First-principles data

monoclinic Y2Mn2CSi2 in C2/m (under an applied pressure of 1.5 GPa) was studied in DFT (PBEsol), where its lowest Γ-point phonon frequency excluding acoustic modes (imaginary reported as negative) equals 145.6 cm^-1.
tetragonal Zr2RuHg in P4/mmm was studied in optB86b-vdW, where its E_f equals -0.4 eV per atom.
Within r2SCAN meta-GGA, Au3Ni2In in P-6m2 is found to have a V/N of 16 Å³ per atom.
Within rVV10, 1T-SiTe2 in P-3m1 (-1.2% biaxial strain in the (0001) plane) is found to have a V/N of 28 Å³ per atom.
Within DFT-LDA, Hf2W3Pt in R-3m is found to have a density of states N(E) averaged over approximately EF ± 0.2 eV of 0.867 states/eV per atom.
orthorhombic ordered Ta1.5Nb2.5Pt in Amm2 (under +2.4% shear between [010] and [100]) was studied in PET-MAD-S 1.6 (machine-learned potential) (remark: without LO-TO splitting), where its ω_max(Γ) equals 227 cm^-1.
Within DFT (PBEsol), tetragonal Ti5MoSi2 in P-4m2 (remark: doubtful) is found to have a resistivity ρ at 300 K of 110 micro-ohm cm.
Within DFT (PBEsol), orthorhombic Co2RhAl3 in Cmmm (at the lattice parameters of Ru2RhAl3) (remark: without LO-TO splitting) is found to have an ω_max(Γ) of 323 cm^-1.
Hf3ZrTi2Au3Cu3 in Cmm2 was studied in DFT (PBEsol) (remark: doubtful: it relaxed to a cell whose proportions differ from the given one's by over 8%), where its V/N equals 17 Å³ per atom.
Within r2SCAN+SOC, orthorhombic Nb3Mo5 in Cmmm is found to have a density of states N(E) averaged over approximately EF ± 0.2 eV of 0.524 states/eV per atom.
hexagonal KH in P6_3/mmc was studied in r2SCAN meta-GGA, where its computed Eg^dir equals 3.804 eV.
orthorhombic Nb2TaMo3 in Cmm2 was studied in revTPSS, where its density of states N(E) averaged over approximately EF ± 0.2 eV equals 0.732 states/eV per atom.
trigonal AgC2N3 in P3_121 (+3% [1-100] uniaxial strain) was studied in r2SCAN meta-GGA, where its theoretical density equals 3.328 g/cm3, its average nearest-neighbour interatomic distance equals 1.334 Å, its smallest first-neighbour distance of nitrogen equals 1.167 Å, its longest N–neighbour distance in the first coordination sphere equals 1.283 Å and its average transverse strain equals -0.906 %.
Within r2SCAN meta-GGA, hexagonal VPtSi in P6_3/mmc is found to have a computed bandgap of 0.0 eV.
monoclinic SnSSe in P2_1/m was studied in DSH, where its computed bandgap equals 1.7 eV. Experimentally, SnSSe (alloy, P-3m1) has a band gap of 1.59 eV (nanostructure, diffuse reflectance).
cubic MnFe2Si in Fm-3m (under +1.2% shear between [110] and [001]) was studied in HSE06 hybrid DFT (remark: doubtful: the cells may be in different spin or electronic states, so their differences needn't come from the stated change), where its net spin moment equals 2.2 μB/atom. Measurements on unstrained MnFe2Si (Fm-3m) find a saturation moment per atom of 0.525 μB (magnetization).